AgPtO2 (P2/m, #10), Cd_Ag center (site 2 of 2), substitution level 1/6; r²SCAN; unit cell dimension a 6.203 angstrom; b 3.102 angstrom; lattice parameter c 6.334 angstrom; average distance from the dopant site to its 2 nearest neighbors 2.144 angstrom; volumetric strain based on volume per atom 0.204 %
Zn2MgTe3 (P21, #4), Al_Mg center, substitution level 1/4; r²SCAN; unit cell dimension a 6.274 angstrom; b 6.271 angstrom; lattice parameter c 9.747 angstrom; average distance from the dopant site to its 4 nearest neighbors 2.702 angstrom; volumetric strain based on volume per atom 0.005 %
LaAlO3 (Imma); r²SCAN; unit cell dimension a 5.360 angstrom; b 7.572 angstrom; lattice parameter c 5.374 angstrom
Li5SbO5 (C2/m, #12); HSE; unit cell dimension a 9.692 angstrom; b 3.998 angstrom; lattice parameter c 5.793 angstrom; D_calc 3.698 g/cm³; ⟨dNN⟩ 1.963 angstrom; angle β between the conventional lattice vectors a and c 108.9 deg; vs expt.: a = 9.724, b = 3.984, c = 5.792 Å (powder neutron diffraction, on the paper's own axes)
Sc6TeO12 (R-3, #148); HSE; unit cell dimension a 9.245 angstrom; lattice parameter c 8.721 angstrom; D_calc 4.548 g/cm³; ⟨dNN⟩ 1.991 angstrom; minimum interatomic distance 1.915 angstrom; vs expt.: a = 9.245, c = 8.734 Å (rhombohedral, 298 K, powder XRD)
RhGaSb (F-43m), Si substituting for Sb, 1 in 8; r²SCAN; unit cell dimension a 6.088 angstrom; average distance from the dopant site to its 4 nearest neighbors 2.477 angstrom; volumetric strain based on volume per atom -1.835 %
AlZr6O (R-3, #148); r²SCAN; unit cell dimension a 8.478 angstrom; lattice parameter c 7.645 angstrom; D_calc 6.179 g/cm³; ⟨dNN⟩ 2.373 angstrom; minimum interatomic distance 2.273 angstrom
Sn4GeSi7 (P1, #1), Al_Sn center (site 2 of 4), substitution level 1/12; r²SCAN; unit cell dimension a 4.035 angstrom; b 8.260 angstrom; lattice parameter c 9.284 angstrom; average distance from the dopant site to its 4 nearest neighbors 2.582 angstrom; volumetric strain based on volume per atom -1.135 %
w-boron nitride (P63mc, #186); r²SCAN; unit cell dimension a 2.546 angstrom; lattice parameter c 4.212 angstrom; vs expt.: a = 2.55, c = 4.213 Å (w-BN, 298 K, X-ray structural analysis)
TiNbRu2 (P4/mmm); r²SCAN; unit cell dimension a 3.075 angstrom; lattice parameter c 12.75 angstrom
Ti2Ge (I4/mcm), In substituting for Ge, 1 in 8; r²SCAN; unit cell dimension a 6.228 angstrom; lattice parameter c 5.116 angstrom; average distance from the dopant site to its 10 nearest neighbors 2.733 angstrom; volumetric strain based on volume per atom 2.444 %
Al8AsSb7 (P3m1, #156), B_Al center (site 6 of 8), substitution level 1/32; r²SCAN; unit cell dimension a 4.294 angstrom; lattice parameter c 28.30 angstrom; average distance from the dopant site to its 4 nearest neighbors 2.345 angstrom; volumetric strain based on volume per atom -1.301 %
Cu4Y (I4/mmm, #139); r²SCAN; unit cell dimension a 5.815 angstrom; lattice parameter c 4.500 angstrom
Ni3PdCaB (P6/mmm, #191), Ga_B center, substitution level 1/6; r²SCAN; unit cell dimension a 5.088 angstrom; lattice parameter c 7.190 angstrom; average distance from the dopant site to its 6 nearest neighbors 2.245 angstrom; volumetric strain based on volume per atom 2.863 %
Al2TaNbO8 (Cm), N substituting for O (site 8 of 8), 6.25% N; HSE; unit cell dimension a 12.06 angstrom; b 3.788 angstrom; lattice parameter c 6.497 angstrom; average distance from the dopant site to its 4 nearest neighbors 2.065 angstrom; volumetric strain based on volume per atom 0.734 %
Ga2SSeTe (Cc); r²SCAN; unit cell dimension a 11.81 angstrom; b 6.962 angstrom; lattice parameter c 7.678 angstrom
Y4SbBi3 (P2/c, #13), Se_Bi center (site 3 of 3), substitution level 1/12; r²SCAN; unit cell dimension a 7.670 angstrom; b 8.861 angstrom; lattice parameter c 7.668 angstrom; average distance from the dopant site to its 6 nearest neighbors 3.092 angstrom; volumetric strain based on volume per atom -1.414 %
NbTaP2 (C2, #5), Ti_Ta center (site 2 of 2), 11.1% Ti-doped; r²SCAN; unit cell dimension a 4.709 angstrom; b 11.43 angstrom; lattice parameter c 7.443 angstrom; average distance from the dopant site to its 6 nearest neighbors 2.519 angstrom; volumetric strain based on volume per atom -0.086 %
MoIrSi (Pnma), Al substituting for Si, 1 in 8; r²SCAN; unit cell dimension a 6.297 angstrom; b 3.813 angstrom; lattice parameter c 7.107 angstrom; average distance from the dopant site to its 9 nearest neighbors 2.576 angstrom; volumetric strain based on volume per atom 0.750 %
beta1-Cu3Al (Fm-3m), Hf substituting for Al, 1 in 8; r²SCAN; unit cell dimension a 5.823 angstrom; average distance from the dopant site to its 8 nearest neighbors 2.627 angstrom; volumetric strain based on volume per atom 2.047 %
Mn3Hf2Ge (P63/mmc, #194); GGA-PBEsol; unit cell dimension a 4.918 angstrom; lattice parameter c 8.044 angstrom; D_calc 11.72 g/cm³; ⟨dNN⟩ 2.528 angstrom; minimum interatomic distance 2.309 angstrom
Co3La3Sb (P63/m, #176); r²SCAN (remark: doubtful: the cells may differ in a second way, such as a distortion that only some of them made, so their differences needn't come from the stated change); unit cell dimension a 9.573 angstrom; lattice parameter c 4.370 angstrom
Sn3Ge4Si5 (Cm, #8), In_Sn center (next to 2 Ge, 1 Si and 1 Sn), substitution level 1/6; r²SCAN; unit cell dimension a 21.43 angstrom; b 4.019 angstrom; lattice parameter c 6.765 angstrom; average distance from the dopant site to its 4 nearest neighbors 2.648 angstrom; volumetric strain based on volume per atom -0.307 %
Cu2CdSiSe2Te2 (Fmm2); HSE; unit cell dimension a 8.383 angstrom; b 8.503 angstrom; lattice parameter c 11.42 angstrom
AlCo4Nb (F-43m, #216), Ta_Nb center, substitution level 1/4; GGA-PBEsol; unit cell dimension a 6.555 angstrom; average distance from the dopant site to its 16 nearest neighbors 2.746 angstrom; volumetric strain based on volume per atom -0.040 %
HfCo2Si2 (I4/mmm, #139), Bi_Hf center, substitution level 1/5; r²SCAN; unit cell dimension a 3.753 angstrom; lattice parameter c 9.554 angstrom; average distance from the dopant site to its 16 nearest neighbors 2.991 angstrom; volumetric strain based on volume per atom 2.995 %
MoTi2C3 (Pnma, #62); r²SCAN; unit cell dimension a 6.128 angstrom; b 4.326 angstrom; lattice parameter c 9.187 angstrom
CdPb3S2Te2 (Pm, #6); r²SCAN; unit cell dimension a 7.516 angstrom; b 4.340 angstrom; lattice parameter c 7.580 angstrom
SnFe3 (P63/mmc, #194), Cr_Sn center, substitution level 1/6; GGA-PBEsol (remark: doubtful); unit cell dimension a 5.295 angstrom; lattice parameter c 4.206 angstrom; average distance from the dopant site to its 12 nearest neighbors 2.602 angstrom; volumetric strain based on volume per atom -3.260 %
MgFeBi2O6 (R3); r²SCAN; unit cell dimension a 5.547 angstrom; lattice parameter c 13.77 angstrom
Fe4Co2PtNi (P4/mmm); GGA-PBEsol; unit cell dimension a 5.126 angstrom; lattice parameter c 3.502 angstrom
bct elemental tin (I4/mmm, #139); r²SCAN; unit cell dimension a 4.053 angstrom; lattice parameter c 3.314 angstrom; D_calc 7.240 g/cm³; ⟨dNN⟩ 3.311 angstrom; minimum interatomic distance 3.311 angstrom; vs expt.: a = 3.182, c = 5.831 Å (diffraction); Sn (β, white, I41/amd): density 7298 kg/m³, or 7.298 g/cm³ (298 K)